NbInTl$_{4}$S$_{6}$ (Cm) / rev-vdW-DF2 / unit cell dimension a: 21.60 Å / cell length b: 4.005 Å / unit-cell parameter c: 7.374 Å / lattice angle β of the conventional cell: 101.0 degrees
In$_{6}$N$_{5}$P (P3m1), Sn on the In site (site 6 of 6), 16.7% Sn / r²SCAN / unit cell dimension a: 3.671 Å / unit-cell parameter c: 17.79 Å / mean dopant-site bond length (CN = 4): 2.177 Å / volumetric strain based on volume per atom: 1.392 %
PbSi$_{2}$Ge$_{3}$ (P3m1) / PBE / unit cell dimension a: 4.127 Å / unit-cell parameter c: 10.34 Å / crystallographic density D$_{x}$: 5.241 g/cm³ / average nearest-neighbor distance: 2.481 Å / separation of the closest pair of atoms: 2.415 Å
Nb$_{2}$LiNaO$_{6}$ (R3), Mo on the Nb site (site 1 of 2), 1 in 8 / PBE / unit cell dimension a: 5.391 Å / unit-cell parameter c: 13.96 Å / mean dopant-site bond length (CN = 3): 1.884 Å / volumetric strain based on volume per atom: 0.549 %
cesium nickel trichloride (CsNiCl$_{3}$) (P6$_{3}$/mmc), Cu on the Ni site, 25% Cu / PBEsol / unit cell dimension a: 7.098 Å / unit-cell parameter c: 5.885 Å / mean dopant-site bond length (CN = 6): 2.440 Å / volumetric strain based on volume per atom: 0.920 %
VZr$_{6}$Te$_{2}$ (P$\bar{6}$2m) / r²SCAN / unit cell dimension a: 7.799 Å / unit-cell parameter c: 3.709 Å / crystallographic density D$_{x}$: 7.253 g/cm³ / average nearest-neighbor distance: 2.849 Å / mean bond length at the Zr site for 2-fold coordination: 2.829 Å
ZnPbS$_{2}$ (P6$_{3}$mc), Ga on the Pb site, 1 in 8 / rev-vdW-DF2 / unit cell dimension a: 3.872 Å / unit-cell parameter c: 14.82 Å / mean dopant-site bond length (CN = 3): 2.282 Å / volumetric strain based on volume per atom: -0.198 %
VMnO$_{4}$, film, in (100) orientation,, about 10 Å thick ({110} on the underlying tetragonal axes) / PBE / unit cell dimension a: 2.864 Å / cell length b: 6.438 Å / average nearest-neighbor distance: 1.851 Å / thickness excluding van der Waals radii: 8.848 Å
caesium dichloroiodide (CsICl$_{2}$) (R$\bar{3}$m) / r²SCAN / unit cell dimension a: 6.341 Å / unit-cell parameter c: 12.44 Å / crystallographic density D$_{x}$: 3.802 g/cm³ / average nearest-neighbor distance: 2.833 Å / separation of the closest pair of atoms: 2.556 Å; vs experimental value: a = 6.326, c = 12.212 Å (diffraction), density = 3.86 g/cm³
Mo$_{2}$W$_{2}$TaN$_{5}$ (P$\bar{6}$m2), C on the N site (next to 6 W), 5% C / PBE / unit cell dimension a: 2.894 Å / unit-cell parameter c: 14.36 Å / mean dopant-site bond length (CN = 6): 2.193 Å / volumetric strain based on volume per atom: 0.051 %
Cd$_{4}$SeTe$_{3}$ (Pmm2), Sb on the Se site, 1 in 4 / r²SCAN / unit cell dimension a: 4.585 Å / cell length b: 9.154 Å / unit-cell parameter c: 6.461 Å / mean dopant-site bond length (CN = 4): 2.763 Å / volumetric strain based on volume per atom: 0.990 %
aluminum orthophosphate (AlPO$_{4}$) (I$\bar{4}$), Ga on the Al site, under -1% of biaxial strain in the (001) plane, 1 in 8 / PBEsol / unit cell dimension a: 4.986 Å / unit-cell parameter c: 7.433 Å / mean dopant-site bond length (CN = 4): 1.825 Å / volumetric strain based on volume per atom: -0.107 %
GaB$_{3}$Sb$_{4}$ (Pmm2) / PBE / unit cell dimension a: 3.867 Å / cell length b: 7.818 Å / unit-cell parameter c: 5.527 Å / crystallographic density D$_{x}$: 5.854 g/cm³ / average nearest-neighbor distance: 2.344 Å / mean bond length at the Ga site for 4-fold coordination: 2.581 Å
Zn$_{4}$MnSe$_{5}$ (Cm), Ga on the Zn site (site 1 of 4), 1 in 12 / r²SCAN / unit cell dimension a: 7.003 Å / cell length b: 4.043 Å / unit-cell parameter c: 16.79 Å / mean dopant-site bond length (CN = 4): 2.554 Å / volumetric strain based on volume per atom: 1.052 %
Fe2CoNi2 (I4/mmm), Ag substituting for Ni, 1 in 10 / PBEsol / unit cell dimension a: 2.492 Å / unit-cell parameter c: 17.62 Å / mean dopant-site bond length (CN = 12): 2.563 Å / volumetric strain based on volume per atom: 2.648 %
ZrHfS$_{3}$Se (P3m1) / PBE+D3(BJ) / unit cell dimension a: 3.642 Å / unit-cell parameter c: 23.29 Å
HfTiO4 (I-4m2) / PBE / unit cell dimension a: 3.911 Å / unit-cell parameter c: 10.15 Å / crystallographic density D$_{x}$: 6.213 g/cm³ / average nearest-neighbor distance: 1.997 Å / mean bond length at the Hf site for 6-fold coordination: 2.071 Å; vs experimental value: HfTiO4 (Pbcn): density = 7.21 g/cm³
SnPb$_{4}$Se$_{4}$Te (R3m) / PBEsol / unit cell dimension a: 4.336 Å / unit-cell parameter c: 53.09 Å / crystallographic density D$_{x}$: 8.015 g/cm³ / average nearest-neighbor distance: 3.036 Å / separation of the closest pair of atoms: 2.971 Å
bismuth tribromide (BiBr$_{3}$) (C2/m) / PBE+D3(BJ) / unit cell dimension a: 7.141 Å / cell length b: 12.37 Å / unit-cell parameter c: 6.832 Å / crystallographic density D$_{x}$: 5.259 g/cm³ / average nearest-neighbor distance: 2.884 Å / lattice angle β of the conventional cell: 110.1 degrees; vs experimental value: BiBr3 (P21/c): density = 5.7 g/cm³ (298 K)
In$_{3}$As$_{2}$P (Cmc2$_{1}$) / PBEsol / unit cell dimension a: 12.73 Å / cell length b: 7.350 Å / unit-cell parameter c: 6.980 Å / crystallographic density D$_{x}$: 5.341 g/cm³ / average nearest-neighbor distance: 2.576 Å / mean bond length at the P site for 4-fold coordination: 2.551 Å
magnesia (MgO), film, in (001) orientation,, about 8 Å thick / r²SCAN / unit cell dimension a: 2.966 Å / average nearest-neighbor distance: 2.089 Å / thickness excluding van der Waals radii: 6.340 Å
GaCr$_{3}$ (Pm$\bar{3}$n), Hg on the Ga site, 12.5% Hg / PBEsol / unit cell dimension a: 4.571 Å / mean dopant-site bond length (CN = 12): 2.622 Å / volumetric strain based on volume per atom: 1.673 %
antifluorite Rh$_{2}$As, Sb on the As site, 25% Sb / r²SCAN / unit cell dimension a: 5.775 Å / mean dopant-site bond length (CN = 8): 2.566 Å / volumetric strain based on volume per atom: 4.213 %
Rb$_{2}$BrI (P4/mmm), Se on the I site, 1 in 8 / PBEsol / unit cell dimension a: 4.996 Å / unit-cell parameter c: 7.069 Å / mean dopant-site bond length (CN = 6): 3.460 Å / volumetric strain based on volume per atom: -1.147 %